Computed values

Formula & Symmetry & System & Functional & Remark & Result & measured \\
\hline
GaAlSe$_3$ & C2/m, no. 12 & - & DFT (PBE) & - & shortest Al nearest-neighbour distance 2.539 angstrom; longest Al–neighbour distance in the first coordination sphere 2.646 angstrom & - \\
TiTa$_2$C$_2$Si & P$\bar{3}$m1, no. 164 & - & MACE-MPA-0 (machine-learned potential) & without LO-TO splitting & highest phonon wavenumber at q = 0 (without LO–TO splitting) 579 1/cm & - \\
In$_3$Te$_2$S & P$\bar{3}$m1, no. 164 & - & r2SCAN meta-GGA & - & a-axis length 4.284 angstrom; c 10.42 angstrom; density 6.331 g/cc; average distance from each atom to its closest neighbor 2.966 angstrom; shortest S nearest-neighbour distance 2.886 angstrom; longest S–neighbour distance in the first coordination sphere 2.886 angstrom & - \\
GeSb$_2$Se$_2$Te$_2$ & R$\bar{3}$m, no. 166 & at 1 GPa & DFT (PBE) & - & electronic density of states near the Fermi level (within about 0.2 eV) 0.438 states/eV per atom & - \\
In$_7$NP$_3$As$_3$ & Imm2, no. 44 & - & DFT (PBEsol) & - & longest As–neighbour distance in the first coordination sphere 2.607 angstrom & - \\
siderite (FeCO$_3$) & R$\bar{3}$c, no. 167 & - & revTPSS & doubtful: it includes the strain energy of another functional's geometry & E$_{form}$ -1.14 eV/atom & formation enthalpy -737 kJ/mol (siderite, 298 K) \\
Ba2BiNbO6 & Fm-3m & - & HSE06 hybrid DFT & - & theoretical E$_g$ 3.27 eV & Ba2BiNbO6 (double perovskite, R-3): band gap 2.8 eV (film, 300 K, UV-vis-NIR absorption) \\
PdNiZn2 & Pmmm & - & r2SCAN meta-GGA & - & mean atomic volume 12.8 A^3/atom & - \\
Ga$_5$P$_2$As$_2$Sb & R3m, no. 160 & - & GFN1-xTB (tight binding) & - & mean atomic volume 24.3 A^3/atom & - \\
Hf3SiNb2N6 & P-3m1 & - & r2SCAN meta-GGA & - & density 10.73 g/cc; average distance from each atom to its closest neighbor 2.141 angstrom; a-axis length 3.096 angstrom; c 15.54 angstrom; mean bond length between the Si site and its 6 nearest neighbours 2.049 angstrom & - \\
CoCuAl & P3m1, no. 156 & - & PET-OMat-S (machine-learned potential) & without LO-TO splitting & highest phonon wavenumber at q = 0 (without LO–TO splitting) 317 1/cm & - \\
Ni$_3$Pd & P$\bar{3}$m1, no. 164 & - & EAM (force field) & - & bulk modulus K 140 GPa & - \\
ordered In$_{0.5}$Ga$_{0.5}$S & P$\bar{3}$m1, no. 164 & - & PET-OMat-S+D3(BJ) (machine-learned potential) & - & E$_{form}$ -0.63 eV/atom & - \\
TiSiO$_4$ & P$\bar{3}$m1, no. 164 & - & DFT (PBEsol) & - & mean atomic volume 20.2 A^3/atom & - \\
Ga$_5$AlP$_6$ & Pm, no. 6 & - & DFT (PBE) & - & mean bond length between the Ga site and its 4 nearest neighbours 2.384 angstrom & - \\
TaW & Cmmm, no. 65 & - & DFT (PBEsol) & - & mean atomic volume 16.5 A^3/atom & - \\
Zn$_3$As$_2$ & Ia$\bar{3}$, no. 206 & - & B3LYP & doubtful: the step to a band edge, which was taken from another method's bands, may not hold here & theoretical E$_g$ 0.90 eV & Zn3As2 (tetragonal): band gap 0.93 eV (300 K) \\
In$_3$Al$_3$PAs$_5$ & P3m1, no. 156 & - & DFT-LDA & - & a-axis length 4.103 angstrom; c 20.13 angstrom; density 4.701 g/cc; average distance from each atom to its closest neighbor 2.472 angstrom & - \\
Re$_6$PbGeC$_2$ & P4/mmm, no. 123 & - & DFT (PBEsol) & - & electronic density of states near the Fermi level (within about 0.2 eV) 0.988 states/eV per atom & - \\
Zn$_3$SeTe$_2$ & I$\bar{4}$m2, no. 119 & - & r2SCAN+rVV10+SOC & - & E$_{form}$ -0.60 eV/atom & - \\
Sn$_2$Ge$_2$SeTe$_3$ & - & 2D sheet & rev-vdW-DF2 & doubtful & VBM depth below vacuum 4.08 eV & - \\
SrMg$_2$N$_2$ & P4mm, no. 99 & -1.5% uniaxial strain along [100] & DFT (PBEsol) & - & c 5.709 angstrom; density 3.402 g/cc; average distance from each atom to its closest neighbor 2.141 angstrom; shortest N nearest-neighbour distance 2.023 angstrom; longest N–neighbour distance in the first coordination sphere 2.225 angstrom; avg. transverse strain ε$_T$ 0.222 % & - \\
CrSe$_2$ & P$\bar{3}$m1, no. 164 & - & HSE06 hybrid DFT & - & largest local spin magnetic moment μ$_{spin}$ 2.932 Bohr magnetons & - \\
ScPb$_2$NbO$_6$ & P4/mmm, no. 123 & - & DFT (PBE) & doubtful & hole effective mass (harmonic mean over directions) 0.439 m0 & - \\
B-Ta$_2$O$_5$ & - & - & r2SCAN meta-GGA & - & minimum nearest-neighbour distance for Ta 1.843 angstrom & - \\
HgSe & Cmcm & - & DFT-LDA & - & electronic density of states near the Fermi level (within about 0.2 eV) 0.502 states/eV per atom; avg. Fermi velocity v$_F$ 5.821 10⁵ m/s & - \\
Fe$_2$Co$_4$InSi & R$\bar{3}$m, no. 166 & +2% biaxial strain in the (0001) plane & DFT (PBE) & - & mean atomic volume 12.6 A^3/atom & - \\
tetragonal WO$_3$ & P4/nmm, no. 129 & -1.5% biaxial strain in the (100) plane & DFT (PBEsol) & doubtful & electron band mass 0.23 m0 & unstrained WO3 (P21/c): electron mass 0.9 m_e (298 K, approximate value) \\
Pb$_2$GaSbO$_6$ & P4/mmm, no. 123 & +2.25% uniaxial strain along [110] & DFT (PBEsol) & - & avg. transverse strain ε$_T$ -0.581 % & - \\
ordered W$_{0.5}$Mo$_{0.5}$O$_3$ & Imma, no. 74 & +1.5% uniaxial strain along [010] & r2SCAN meta-GGA & - & applied uniaxial stress (σ > 0 for tension) 6.871 GPa & - \\
orthorhombic GeS & - & +1% biaxial strain in the (100) plane & DFT (PBEsol) & - & theoretical E$_g$ 1.23 eV & unstrained GeS (orthorhombic, Pnma): band gap 1.65 eV (direct) \\
InAs & - & +0.75% uniaxial strain along [111] & GFN1-xTB (tight binding) & - & energy relative to the unstrained structure 0.241 meV/atom; applied uniaxial stress (σ > 0 for tension) 0.394 GPa & - \\